DFT results

| Crystal | Symmetry | Case | experiment | Functional | Remark | Result |
|---|---|---|---|---|---|---|
| Hf2Ta3C5 | No. 166 | - | - | DFT (PBEsol) | without LO-TO splitting | highest phonon wavenumber at q = 0 (without LO–TO splitting) 684 1/cm |
| KNbO3 | No. 38 | +1.5% shear strain between [001] and [010] | - | PBE0@PBE | - | calculated lowest direct band-gap energy E_dir 5.543 eV |
| Y2Se3 | No. 166 | - | - | PBE+D3(BJ) | - | bulk modulus 33 GPa |
| Cu4Ag2GaSn | No. 38 | +2% biaxial strain in the (010) plane | - | r2SCAN meta-GGA | - | lattice constant a 4.369 angstrom; b 6.003 angstrom; lattice parameter c 9.055 angstrom; theoretical density 9.206 g/cm3; mean nearest-neighbour (NN) spacing 2.606 angstrom; shortest bond length from Ag to its first coordination sphere 2.599 angstrom |
| CrFeTe2 | P-3m1 | - | - | r2SCAN meta-GGA | - | mean density of states in a window of roughly ±0.2 eV centred on EF 0.409 states/eV per atom; Fermi velocity averaged over the Fermi surface 4.342 10⁵ m/s; spin polarization near the Fermi level 77.15 %; maximum atom-resolved spin moment 3.452 Bohr magnetons |
| GeSi5 | No. 156 | +1% uniaxial strain along [0001] | - | DFT (PBE) | - | average transverse strain -0.154 % |
| Ta2Nb2CN3 | No. 8 | - | - | PET-MAD-S 1.6 (machine-learned potential) | - | wavenumber of the lowest-lying optical phonon at the Brillouin zone centre (negative if imaginary) 115.5 1/cm |
| Ti3WC4 | No. 221 | - | - | DFT (PBEsol) | - | theoretical density 7.866 g/cm3; mean nearest-neighbour (NN) spacing 2.148 angstrom; lattice constant a 4.296 angstrom; mean bond length between the Ti site and its 6 nearest neighbours 2.148 angstrom |
| AgTaO3 | No. 167 | +1.5% uniaxial strain along [0001] | - | HSE06 hybrid DFT | - | calculated electronic band gap 3.1 eV |
| ordered Sn0.2Si0.8C | No. 156 | +4.5% uniaxial strain along [11-20] | - | DFT (PBEsol) | - | mean atomic volume 12 A^3/atom |
| ZnAl2ZrN4 | No. 6 | - | - | DFT (PBEsol) | - | heat of formation -1.1 eV/atom |
| cubic CsPbBr3 | Pm-3m | -1.6% uniaxial strain along [111] | - | SevenNet-l3i5 (machine-learned potential) | - | wavenumber of the lowest-lying optical phonon at the Brillouin zone centre (negative if imaginary) 11.75 1/cm |
| ordered Ga0.25In0.75Sb | No. 38 | +3.6% uniaxial strain along [010] | - | r2SCAN meta-GGA | - | energy relative to the unstrained structure 8.459 meV per atom; σ_uniaxial (tensile > 0) 2.200 GPa |
| Sn4Ge3C | No. 215 | +2.4% uniaxial strain along [111], other dimensions held | - | GFN1-xTB (tight binding) | doubtful: the cells may differ in a second way, such as a distortion that only some of them made, so their differences needn't come from the stated change | energy relative to the unstrained structure -10.20 meV per atom; σ_uniaxial (tensile > 0) 3.368 GPa |
| Zn3In2S6 | No. 156 | - | band gap = 2.8 eV (optical absorption) | r2SCAN+D4 | - | calculated lowest direct band-gap energy E_dir 0.325 eV |
| zinc-blende ZnS | - | at 1.5 GPa | ZnS (F-43m) at ambient pressure: volume = 19.78 Å³/atom (diffraction) | DFT (PBE) | - | mean atomic volume 20 A^3/atom |
| Na2TiCrO6 | No. 123 | - | - | PET-MAD-S 1.6 (machine-learned potential) | without LO-TO splitting | highest phonon wavenumber at q = 0 (without LO–TO splitting) 743 1/cm |
| HfTi4V2N7 | No. 160 | - | - | DFT (PBEsol) | - | mean density of states in a window of roughly ±0.4 eV centred on EF 0.520 states/eV per atom |
| GeSb2Te4 | - | two-dimensional (2D) nanosheet, +1.5% biaxial strain in its plane | - | HSE06@PBE | doubtful | IP 4.8 eV |
| InGaO3 | No. 155 | -1.2% biaxial strain in the (0001) plane | unstrained InGaO3 (β-Ga2O3 type, C2/m): band gap = 3.3 eV (approximate) | HSE06@PBE | - | calculated lowest direct band-gap energy E_dir 3.105 eV |
| LaOBiS2 | No. 129 | - | band gap = 1.0 eV (tetragonal layered, CeOBiS2 type, powder, diffuse reflectance) | HSE06 hybrid DFT | - | calculated electronic band gap 1.3 eV |
| PbSi3C3Sn | No. 156 | +1.6% biaxial strain in the (0001) plane, other dimensions held | - | r2SCAN+rVV10 | doubtful: the k-mesh, or the interpolation on it, may be too coarse | mean density of states in a window of roughly ±0.2 eV centred on EF 0.191 states/eV per atom |
| K6NiO4 | No. 186 | - | - | PBE+U | - | net magnetization 0.2 Bohr magnetons per atom |
| ordered Sn0.5Ge0.5 | No. 186 | at 6 GPa | - | revPBE | - | calculated electronic band gap 0.0 eV |
| PdAg | No. 187 | - | - | DFT (PBE) | - | DOS at the Fermi level 0.513 states/eV per atom; Fermi velocity averaged over the Fermi surface 6.205 10⁵ m/s |
| BeTm2Co2Zn | No. 11 | - | - | DFT (PBE) | - | lattice constant a 6.645 angstrom; b 3.959 angstrom; lattice parameter c 7.310 angstrom; β (conventional cell) 92.40 deg |
| Pb5Se2Te3 | C2/m | -1% biaxial strain in the (001) plane | - | MACE-MPA-0 (machine-learned potential) | - | mean atomic volume 33 A^3/atom |
| Sc3YGa2N6 | Cm | - | - | MACE-MPA-0 (machine-learned potential) | - | heat of formation -1.2 eV/atom |
| SrMgSe2 | No. 166 | -0.75% biaxial strain in the (0001) plane | - | HSE06@PBE | - | calculated electronic band gap 3.2 eV |
| Hf3Ge3N8 | No. 146 | - | - | DFT (PBEsol) | - | heat of formation -0.8 eV/atom |
| ordered MoS0.25Se0.25Te1.5 | No. 156 | +1.6% biaxial strain in the (0001) plane, other dimensions held | - | r2SCAN+rVV10 | - | energy relative to the unstrained structure 6.182 meV per atom; average in-plane stress (σxx + σyy)/2 (tensile > 0) 2.622 GPa |
| TaW2ReS8 | No. 10 | - | - | r2SCAN+rVV10 | doubtful: it includes the strain energy of another functional's geometry | heat of formation -0.7 eV/atom |